TmAuGe [No. 186] was studied in PBEsol, where its volume equals 20.2 Å³/atom.

4H-ZnS [P63mc] (+1% biaxial strain in the (11-20) plane) was studied in PBEsol, where its volume equals 19.5 Å³/atom. In the lab, unstrained ZnS (4-layer polytype, P63mc) shows a volume of 19.81 Å³/atom (diffraction).

Within WC, CsRbK2Sr4Bi4 [I4mm] (+1.6% biaxial strain in the (001) plane) is found to have a volume of 47.1 Å³/atom.

Ti2Co [No. 140] was studied in HSE06, where its volume equals 14.6 Å³/atom. As measured, Ti2Co (Fd-3m) has a volume of 12.70 Å³/atom (diffraction).

Within PET-OMAD-S (machine-learned potential), KLaTi2O6 [No. 38] is found to have a volume of 12.0 Å³/atom.

Within PBEsol, SrTiN2O8 [No. 15] (-1.2% biaxial strain in the (100) plane) is found to have a volume of 11.3 Å³/atom.

Within r2SCAN+D3(BJ), C4H5N3O5 [P-1] is found to have a volume of 9.4 Å³/atom. As measured, C4H5N3O5 (P-1) has a volume of 9.84 Å³/atom (170 K, diffraction).

Within HSE06, CsPdO6Br [No. 149] (+0.75% biaxial strain in the (11-20) plane) is found to have a volume of 16.5 Å³/atom.

C10H8BCl2N2 [P-1] was studied in PET-OMat-S+D3(BJ) (machine-learned potential), where its volume equals 11.0 Å³/atom. As measured, it has a volume of 11.18 Å³/atom (100 K, diffraction).

Pb2CdSnTe4 [R3m] (at 2 GPa) was studied in PBEsol, where its volume equals 30.0 Å³/atom.

Within PET-OMat-S (machine-learned potential), BaAgZn6 [No. 123] is found to have a volume of 21.3 Å³/atom.

Lu2ZnPtO6 [No. 12] was studied in HSE06, where its volume equals 11.8 Å³/atom.